DFT results

PW91 run on AlB2N3 [I-4m2] finished: GH = 222.3 GPa, Hill Young's modulus EH = 531.9 GPa, stiffness matrix element C11 = 651.7 GPa, stiffness matrix element C12 = 40.11 GPa, stiffness matrix element C13 = 163.1 GPa
LDA run on TiVRu₂ [#225] (remark: doubtful) finished: density of states N(E) averaged over approximately EF ± 0.4 eV = 0.892 states/eV per atom
PBEsol run on HfTaB4 [Pmmm] finished: density of states N(E) averaged over approximately EF ± 0.4 eV = 0.227 states/eV per atom, GH = 241.2 GPa, Hill Young's modulus EH = 567.7 GPa, largest normal-mode wavenumber at the simulation cell's Brillouin-zone center = 842.8 cm-1, mixing enthalpy with respect to P6/mmm HfB₂ and P6/mmm TaB₂ = -9.375 meV/atom, Voigt-Reuss-Hill Poisson ratio ν_VRH = 0.177
PBE run on TaWMo₂ [#216] finished: lowest optical-branch frequency at the BZ center (negative for an imaginary mode) = 181.6 cm-1
PBEsol run on LiAuSn [#194] finished: density of states N(E) averaged over approximately EF ± 0.2 eV = 0.269 states/eV per atom, GH = 17.02 GPa, Hill Young's modulus EH = 47.28 GPa, stiffness matrix element C11 = 126.1 GPa, stiffness matrix element C12 = 86.49 GPa, stiffness matrix element C13 = 37.65 GPa
PET-OMAD-S (machine-learned potential) run on rock-salt AgBr, 8 GPa finished: B0 = 87 GPa; vs measured: AgBr (rock salt, Fm-3m) at ambient pressure: bulk modulus 40.6 GPa (single crystal, from stiffness constants)
SCAN run on SnSi₃ [#115], (001) biaxial strain, ε = +1.5% finished: cell volume per atom = 23.6 A^3/atom
PBEsol run on Ni2Si [I4/mmm] finished: stiffness matrix element C13 = 171.4 GPa, stiffness matrix element C33 = 206.5 GPa, stiffness matrix element C44 = 78.11 GPa, Voigt-Reuss-Hill Poisson ratio ν_VRH = 0.378, polycrystalline longitudinal sound velocity = 6.137 km s⁻¹, transverse sound velocity vt of the polycrystalline aggregate = 2.716 km s⁻¹
r²SCAN run on Cs₂AgSbCl₆ double perovskite, (111) biaxial strain, ε = +2.4% finished: cell volume per atom = 31.3 A^3/atom; vs measured: unstrained Cs2AgSbCl6 (Fm-3m): volume 30.32 Å³/atom (213 K, diffraction)
HSE06 run on zinc-blende AlP [F-43m], +2.25% shear strain between [001] and [110] finished: computed Eg (direct) = 4.040 eV; vs measured: unstrained AlP (F-43m): smallest direct gap 3.6 eV (298 K)
PET-OMAD-S (machine-learned potential) run on pyrite-type RuS₂ [#205] finished: GH = 119.6 GPa, Hill Young's modulus EH = 291.4 GPa, stiffness matrix element C11 = 397.4 GPa, stiffness matrix element C12 = 60.05 GPa, stiffness matrix element C44 = 94.68 GPa, Voigt-Reuss-Hill Poisson ratio ν_VRH = 0.218
r²SCAN run on bcc Mo, uniaxially strained by +3% along [111], zero transverse strain finished: computed band gap = 0.00 eV; vs measured: unstrained Mo (Im-3m): band gap 0 eV (a metal, no gap)